Computed values

| Compound | Space group | System | Functional | Remark | Result | lab value |
|---|---|---|---|---|---|---|
| Ge₆SiC | P3m1 | substitutional gallium on the germanium site (site 3 of 6), 1 out of 24 | r²SCAN | - | substitution energy E_sub 0.08 eV | - |
| (001)-oriented perovskite CaSnO₃ surface | - | 11.2 Å thick film | PET-OMat-S+D3(BJ) (machine-learned potential) | - | surface energy σ 1.46 J m-2 | - |
| (112̄0)-oriented PbSbAsO₆ surface | P312 | 7.8 Å thick film | HSE06@PBE | - | ionization energy 8.38 eV | - |
| Bi2Sb2Te3S3 | Cm | - | r²SCAN+D4 | doubtful: it includes the strain energy of another functional's geometry | formation enthalpy -0.25 eV atom⁻¹ | - |
| Si₆GeC₅ | P31m | neutral silicon on the carbon site (site 1 of 2), 36 atoms per supercell, pure elements as reference | SevenNet-l3i5+D3(BJ) (machine-learned potential) | - | energy of formation 2.95 eV | - |
| TiVSi₂ | Pmm2 | - | GGA-PBE | - | electronic DOS in a window of about ±0.4 eV centered on the Fermi energy 0.625 states/eV per atom | - |
| (112̄0)-oriented MgZn₃S₂Se₂ surface | P3m1 | 6.0 Å thick film | MACE-MPA-0 (machine-learned potential) | - | surface energy σ 0.35 J m-2 | - |
| (110)-oriented TaMo₂SbN₂ surface | P4mm | 4.4 Å thick film | GGA-PBEsol | - | average distance from each atom to its closest neighbor 2.044 Å; slab thickness between the outermost nuclei 4.717 Å; minimum distance between any two atoms 1.830 Å | - |
| rock-salt BaO | Fm3̄m | - | GGA-PBE | - | aggregate compressional wave velocity V_P 4.445 km/s; transverse sound velocity v_t of the polycrystalline aggregate 2.448 km/s; Debye temperature (elastic) 291.5 K | longitudinal speed of sound 4.528 km/s (rock salt, 296 K, adiabatic, Hill average of single-crystal constants, ultrasonic pulse), transverse speed of sound 2.43 km/s (rock salt, 298 K, adiabatic, Hill average of single-crystal constants, ultrasonic pulse), Debye temperature 370 K (rock salt, calorimetric, from very high temperature heat capacity) |
| (010)-oriented NbVO₅ surface | Cm | 3.7 Å thick film | HSE03 | - | electron affinity 4.26 eV | - |
| Al₂NP | Cm | with -2.25% equibiaxial strain parallel to (101̄0) in the ordered crystal's frame | GGA-PBE | - | unit cell dimension a 6.143 Å; unit-cell parameter b 3.411 Å; lattice parameter c 5.664 Å | - |
| (100)-oriented BaSrTiO₄ surface | I4mm | 3.9 Å thick film | GGA-PBEsol | - | ionization energy 4.08 eV | - |
| Hf2W2N5 | C2/m | (010) surface, 8.5 Å film | GGA-PBEsol | - | electronic DOS in a window of about ±0.2 eV centered on the Fermi energy 0.258 states/eV per atom | - |
| (001)-oriented rock-salt ZrN surface | - | 6.8 Å thick film | r²SCAN | - | electronic DOS in a window of about ±0.2 eV centered on the Fermi energy 0.319 states/eV per atom | - |
| (100)-oriented Si₅C surface | I4̄m2 | 3.6 Å slab, dangling bonds saturated with H | PET-OMAD-S (machine-learned potential) | - | γ (relative to bulk and molecular H₂) -0.126 J m-2 | - |
| Al₃N₂P | P3m1 | substitutional carbon on the nitrogen site (site 4 of 4), 25% C doping | r²SCAN | - | electronic DOS in a window of about ±0.4 eV centered on the Fermi energy 0.117 states/eV per atom | - |
| AgAu3In4N4I4 | C2 | - | PET-MAD-S 1.6 (machine-learned potential) | - | G_H 15.39 GPa; Young's modulus (Voigt–Reuss–Hill average) 42.38 GPa; maximum phonon frequency at Γ (simulation cell) 631.4 1/cm; mixing energy relative to AgInNI and AuInNI in the I212121 structure -2.926 meV per atom | - |
| CoCu2 | Fm-3m | - | GGA-PBEsol | - | electronic DOS in a window of about ±0.4 eV centered on the Fermi energy 1.295 states/eV per atom; electron spin polarization in an energy window around E_F -70.45 %; largest on-site spin moment 1.442 μ_B | - |
| (0001)-oriented hexagonal Fe₃Ge surface | - | 8.3 Å thick film | PW91 | - | electronic DOS in a window of about ±0.2 eV centered on the Fermi energy 0.737 states/eV per atom; electron spin polarization in an energy window around E_F -18.34 %; largest on-site spin moment 2.280 μ_B | - |
| Ru₃Co | C2/m | - | DFT-LDA | - | electronic DOS in a window of about ±0.2 eV centered on the Fermi energy 1.049 states/eV per atom | - |
| BaTiO3 | Amm2 | neutral O interstitial, under +2.4% of biaxial strain in the (001) plane, 30-atom cell, from the pure elements | r²SCAN | doubtful: it includes the strain energy of another functional's geometry | energy of formation 2.36 eV | - |
| marcasite FeS₂ | Pnnm | substitutional chlorine on the sulfur site, 1 out of 16 | GGA-PBE | - | unit cell dimension a 4.491 Å; unit-cell parameter b 5.436 Å; lattice parameter c 3.394 Å; mean dopant–neighbour distance over the 4 closest atoms 2.375 Å; relative change in volume per atom 1.813 % | - |
| TaNb₃P₄ | P1 | substitutional hafnium on the niobium site (site 1 of 3), 1 out of 9 | GGA-PBE | - | unit cell dimension a 3.351 Å; unit-cell parameter b 6.217 Å; lattice parameter c 6.703 Å; mean dopant–neighbour distance over the 6 closest atoms 2.588 Å; relative change in volume per atom 1.107 % | - |
| Bi₄AsTe₄Br | C2/m | - | PBEsol+D3(BJ) | - | atomic volume 31.0 A^3/atom | - |
| MgSn₃O₄ | P2₁/m | neutral tin vacancy (site 3 of 3), 32 atoms per supercell, pure elements as reference | PBE+D3(BJ) | - | energy of formation 2.02 eV | - |
| (100)-oriented perovskite SrSnO₃ surface | Pnma | 5.8 Å thick film | GGA-PBEsol | - | ionization energy 4.88 eV | SrSnO3 (Pnma): ionisation energy 7.923 eV (film, 11 nm, in situ UPS) |
| (101̄0)-oriented wurtzite HgTe surface | - | 12.0 Å thick film | r²SCAN+D4 | doubtful: it includes the strain energy of another functional's geometry | surface energy σ 0.20 J m-2 | - |
| α-SnSe | Pnma | sheet, 1 layer | HSE06@PBE | doubtful: differences from other cells or methods may come from unequal k-meshes, smearings or other settings | calculated direct band gap 1.318 eV | bulk SnSe (Pnma): smallest direct gap 1.3 eV (bulk) |
| KYF₂I₂ | R3m | - | r²SCAN | doubtful: it includes the strain energy of another functional's geometry | formation enthalpy -2.65 eV atom⁻¹ | - |
| MgZnO2 | - | (110) film, about 8 Å thick ({100} on the underlying cubic axes) | GGA-PBE | - | electron affinity 3.18 eV | - |
| AlBP₂ | C2/m | substitutional germanium on the phosphorus site (next to 1 B), 25% Ge doping | PW91 | doubtful | electronic DOS in a window of about ±0.4 eV centered on the Fermi energy 0.118 states/eV per atom | - |
| (112̄0)-oriented SrZrBi₂ surface | R3̄m | 4.3 Å thick film | GGA-PBEsol | - | surface energy σ 0.63 J m-2 | - |